Calculated properties

With SCAN+rVV10, we obtain for trigonal Th2NAsO (space group No. 156) (under biaxial strain of +1% in the (0001) plane) an E_strain of 2.888 meV/atom and a ⟨σ∥⟩ (tension positive) of 2.413 GPa. Calculations on hexagonal zirconium nitride (space group No. 189) with r2SCAN meta-GGA yield a softest optical mode frequency at q = 0 (negative if unstable) of 131.1 1/cm. In experiments on Al4CO4 (Cmc21), the volume is 12.46 Å³/atom (diffraction). With HSE06 hybrid DFT, we obtain for orthorhombic aluminum tetraoxycarbide (space group No. 36) a mean atomic volume of 12.4 Å^3/atom. With r2SCAN meta-GGA, we obtain for BaSr3O4 (space group Pm-3m) (+2% biaxial strain in the (001) plane) a mean atomic volume of 18.8 Å^3/atom. With TM, we obtain for tetragonal PbPt4 (space group No. 87) a near-Fermi-level density of states (DOS, window half-width ≈ 0.2 eV) of 0.767 states/eV per atom. With PET-OMAD-S (machine-learned potential), we obtain for InGaAl2P4 (space group Amm2) a formation energy from the elements of -0.42 eV per atom. Experiment gives unstrained SnRhNb (F-43m) a volume of 19.21 Å³/atom (diffraction). Calculations on half-Heusler SnRhNb (-0.75% strain applied along the [111] axis) with DFT (PBEsol) yield a mean atomic volume of 19.1 Å^3/atom. Calculations on rhombohedral Zn2Cd2MgTe5 (space group No. 160) with r2SCAN meta-GGA (remark: doubtful) yield a lattice thermal conductivity κL along c at 300 K of 3.241 W m⁻¹ K⁻¹. Calculations on tetragonal Ga5In2P7 (space group No. 119) with PET-OMAD-S (machine-learned potential) yield a single-crystal elastic constant C44 of 48.93 GPa, a ν_VRH of 0.281, an empirical-model Hv of 5.701 GPa, a longitudinal wave velocity of the polycrystalline aggregate of 5.324 km s⁻¹, a speed of sound (shear waves, polycrystal) of 2.937 km s⁻¹ and a Debye temperature from elastic wave velocities of 350.2 K. Experiment gives LiF (Fm-3m) a band gap of 13.6 eV (direct, at zone centre). Calculations on rock-salt lithium fluoride with r2SCAN meta-GGA yield a calculated lowest direct bandgap of 10.63 eV. With PET-MAD-S 1.6 (machine-learned potential), we obtain for tetragonal Ga2CuAsS2 (space group No. 119) a formation energy from the elements of -0.60 eV per atom. Measurements on CaO2 (tetragonal, I4/mmm) find a refractive index of 1.895 (at 589 nm). Calculations on monoclinic calcium peroxide (space group No. 15) with G0W0+BSE yield a lowest direct exciton binding energy of 2.018 eV and an index of refraction n at a wavelength of 589 nm accounting for electron-hole attraction of 1.813. Calculations on tetragonal Sc2SrS4 (space group No. 97) with DFT (PBEsol) (remark: without LO-TO splitting) yield a top zone-centre optical mode of 393 1/cm. Calculations on orthorhombic Rh3AsP (space group No. 24) (ε_biax = +2.4% in the (100) plane, all other strains zero) with r2SCAN+rVV10+SOC yield a near-Fermi-level density of states (DOS, window half-width ≈ 0.2 eV) of 0.501 states/eV per atom, an E_strain of 24.37 meV/atom and a ⟨σ∥⟩ (tension positive) of 10.60 GPa. With MACE-MPA-0+D3(BJ) (machine-learned potential), we obtain for monoclinic Bi3AsS2Se4 (space group No. 8) a mean atomic volume of 26.0 Å^3/atom. With DFT (PBEsol), we obtain for orthorhombic HgCu2Te2 (space group No. 59) a theoretical density of 9.072 g/cm^3, an average nearest-neighbor distance of 2.642 angstrom, a lattice parameter along the a axis of 3.856 angstrom, a lattice constant b of 5.372 angstrom, a lattice parameter c of 10.30 angstrom and an average of the 6 shortest interatomic distances from the Cu site of 2.675 angstrom. With optB88-vdW, we obtain for trigonal Ge6SiC (space group No. 156) a mean atomic volume of 20.8 Å^3/atom. With PET-MAD-S 1.6 (machine-learned potential), we obtain for tetragonal TaScMg (space group No. 107) (in the unit cell of MgScZr) (remark: without LO-TO splitting) a top zone-centre optical mode of 201 1/cm. Calculations on cubic ordered Sn0.5Ge0.5 (space group No. 216) (ε_biax = +4.5% in the (001) plane, all other strains zero) with HSE06 hybrid DFT yield an E_strain of 41.64 meV/atom and a ⟨σ∥⟩ (tension positive) of 4.654 GPa. Calculations on monoclinic magnesium niobate (space group No. 12) with HLE16 yield a harmonic mean of the directional hole effective masses of 3.006 m0. With AM05, we obtain for Pt4SiGe3 (space group Cm) a calculated VBM–CBM gap of 0.00 eV. Calculations on monoclinic NbTaBi2O8 (space group No. 3) with MACE-MPA-0 (machine-learned potential) yield a formation energy from the elements of -2.32 eV per atom. With r2SCAN+D3(BJ), we obtain for Zr2PtS6 (space group P-3m1) (+3% uniaxial strain along [1-100], other dimensions held) a calculated lowest direct bandgap of 1.380 eV. Calculations on trigonal MgPb2I6 (space group No. 162) with rVV10 yield a harmonic mean of the directional hole effective masses of 0.572 m0, a G_VRH of 7.42 GPa, a VRH-averaged elastic modulus E of 19.45 GPa, a single-crystal elastic constant C11 of 33.85 GPa and a single-crystal elastic constant C12 of 12.42 GPa. With LDA (VWN), we obtain for TiAl5 (space group Cm) a near-Fermi-level density of states (DOS, window half-width ≈ 0.2 eV) of 0.527 states/eV per atom. Calculations on ZnInPTe (space group R3m) with r2SCAN meta-GGA yield a mean atomic volume of 27.1 Å^3/atom. With optB86b-vdW, we obtain for hexagonal molybdenum dinitride (space group No. 187) a mean atomic volume of 9.5 Å^3/atom. Calculations on cubic GaRu2Cr (space group No. 225) with DFT (PBEsol) yield a softest optical mode frequency at q = 0 (negative if unstable) of 198.3 1/cm. Calculations on rhombohedral ZnCd4STe4 (space group No. 160) (under biaxial strain of -0.5% in the (11-20) plane) with r2SCAN0 yield a mean atomic volume of 31.3 Å^3/atom. In experiments on HfC (Fm-3m), the Poisson's ratio is 0.166 (NaCl type, 298 K, sample density 11.94 g/cm3, not fully dense) and the Debye temperature is 552 K (NaCl type, from elastic constants). Calculations on rock-salt HfC (space group Fm-3m) with r2SCAN meta-GGA yield a ν_VRH of 0.188, a longitudinal wave velocity of the polycrystalline aggregate of 6.390 km s⁻¹, a speed of sound (shear waves, polycrystal) of 3.960 km s⁻¹ and a Debye temperature from elastic wave velocities of 561.0 K. With DFT (PBEsol), we obtain for monoclinic RuW2Ta (space group No. 6) a bulk modulus K of 290 GPa. With DFT (PBEsol), we obtain for monoclinic BiLuLi2Te4 (space group No. 10) a mean atomic volume of 27.7 Å^3/atom.